formula; space group; system; measured; method; remark; result
Sn4SSe7; C2; -; -; LDA; doubtful: it relaxed to a cell whose proportions differ from the given one's by over 8%; computed band gap Eg 1.03 eV
β-lead fluoride; -; external pressure of 2.5 GPa; PbF2 (cubic, Fm-3m) at ambient pressure: band gap = 5.0 eV; PBE0@PBE; -; computed band gap Eg 6.42 eV
Fe2CoPd; P-6m2; -; -; rSCAN; -; "near-Fermi-level density of states (DOS, window half-width ≈ 0.2 eV) 1.130 states/eV per atom; Fermi-surface average of vF 2.614 10⁵ m/s; spin polarization near the Fermi level -75.36 %; maximum local spin moment 3.022 μB"
HfTaCN; Pmm2; -; -; PBE; doubtful: it includes the strain energy of another functional's geometry; total energy minus that of the P3m1 configuration in which 25% of pairs are unlike 7.020 meV/atom
rutile TiO2; P42/mnm; -1.2% biaxial strain in the (100) plane; unstrained TiO2 (rutile, P42/mnm): a = 4.587, c = 2.954 Å (low temperature), density = 4.24 g/cm³ (specific gravity); PBEsol; -; "c lattice constant 2.907 Å; crystallographic density Dx 4.309 g/cm3; mean distance to the closest neighbouring atom 1.935 Å; minimum first-shell distance around O 1.935 Å; longest O–X distance (X = first-shell neighbor) 1.979 Å; out-of-plane strain normal to (100) 1.524 %"
Sb4SeTe5; P1; -1% isotropic strain within the (010) plane; -; SevenNet-0+D3(BJ) (machine-learned potential); -; "strain energy Es 0.833 meV/atom; mean in-plane stress σ∥ (positive = tensile) -0.447 GPa"
InGaO3; R3c; sheared by +3.6% between the [1-100] and [11-20] axes; -; PBEsol; -; effective mass of electrons 0.18 m_0
ZrPdSn; F-43m; -; -; PBEsol; -; "arithmetic mean of the Voigt and Reuss shear moduli 61.73 GPa; E_Hill 160.3 GPa; stiffness matrix element C11 202.7 GPa; stiffness matrix element C12 97.28 GPa; stiffness matrix element C44 68.61 GPa"
rutile HfO2; P42/mnm; -; -; BLYP; doubtful: it includes the strain energy of another functional's geometry; total energy with respect to the C2/m structure -3.14 meV/atom
Hf3As4; I-43d; -; -; PBEsol; -; heat of formation -0.85 eV atom⁻¹
Sb2CS; R3m; -; -; PBE; -; average volume per atom 21.0 A^3/atom
Cs2Pb2Cl3Br3; P-4m2; -; CsPbBr1.5Cl1.5 (alloy, Pnma): band gap = 2.6 eV (diffuse reflectance); LAK; -; computed band gap Eg 2.62 eV